{"formula": "Hf2SSe2Te", "sg": "Cm", "case": "ε_[001] = -2.4%, uniaxial", "xc": "PBE+D3(BJ)", "density of states within about 0.4 eV of the Fermi level [states/eV per atom]": 0.160, "energy relative to the unstrained cell [meV/atom]": 4.746, "uniaxial stress, positive in tension [GPa]": -2.378}
{"formula": "VN (vanadium mononitride)", "sg": "P-6m2", "case": "in the TaN lattice", "xc": "PW91", "mean Fermi velocity [10⁵ m/s]": 2.013}
{"formula": "MgZn2Te3", "sg": "P-4m2", "case": "+4.5% shear deformation between [100] and [001]", "xc": "DFT-PBEsol", "mean distance to the nearest neighbour [Å]": 2.660, "shortest distance from Mg to its first shell of neighbours [Å]": 2.751, "longest distance from Mg to its first shell of neighbours [Å]": 2.785}
{"formula": "Ga2AlAs3", "sg": "P3m1", "xc": "DFT-PBEsol", "lattice constant a [Å]": 3.996, "lattice constant c [Å]": 19.75, "density [g/cm³]": 4.757, "mean distance to the nearest neighbour [Å]": 2.451, "shortest distance from As to its first shell of neighbours [Å]": 2.450, "longest distance from As to its first shell of neighbours [Å]": 2.470}
{"formula": "Ga6PAs5", "sg": "P3m1", "xc": "MACE-MPA-0 (machine-learned potential)", "shear modulus (Hill average) [GPa]": 34.43, "Young's modulus (Hill average) [GPa]": 88.74, "elastic constant C11 [GPa]": 117.2, "elastic constant C12 [GPa]": 51.70, "elastic constant C13 [GPa]": 35.81, "elastic constant C33 [GPa]": 150.4}
{"formula": "WMoO6", "sg": "Pm", "xc": "rev-vdW-DF2", "energy relative to the P21/m order with 0% unlike pairs [meV/atom]": -1.550}
{"formula": "WVS3Se", "sg": "P3m1", "case": "ε_[11-20] = +3%, uniaxial", "xc": "PBE+D3(BJ)", "mean transverse strain [%]": -0.571}
{"formula": "CdBr2", "case": "sheet, on the lattice of HgBr2", "xc": "PBE+D3(BJ)", "electron affinity [eV]": 3.7}
{"formula": "Rb2SiF6 (rubidium fluosilicate)", "sg": "Fm-3m", "xc": "DFT-PBEsol", "remark": "doubtful", "hole mass (harmonic mean over directions) [m_e]": 8.389}
{"formula": "fcc scandium", "xc": "PBE+SOC", "density of states within about 0.2 eV of the Fermi level [states/eV per atom]": 1.973, "mean Fermi velocity [10⁵ m/s]": 2.537, "shear modulus (Hill average) [GPa]": 22.34, "Young's modulus (Hill average) [GPa]": 58.77, "elastic constant C11 [GPa]": 67.76, "elastic constant C12 [GPa]": 45.58, "observed": "Sc (P63/mmc): Young's modulus = 74.4 GPa (CRC handbook value); Sc (hexagonal, P63/mmc): shear modulus = 29.1 GPa"}
{"formula": "Ga7As3Sb4", "sg": "Cm", "xc": "DFT-r2SCAN", "remark": "doubtful: the gap is so narrow that the bands may be inverted", "electron effective mass [electron masses]": 0.03}
{"formula": "Cs2S3 (dicesium trisulfide)", "sg": "Cmc21", "xc": "r2SCAN+D3(BJ)", "electron effective mass [electron masses]": 0.68}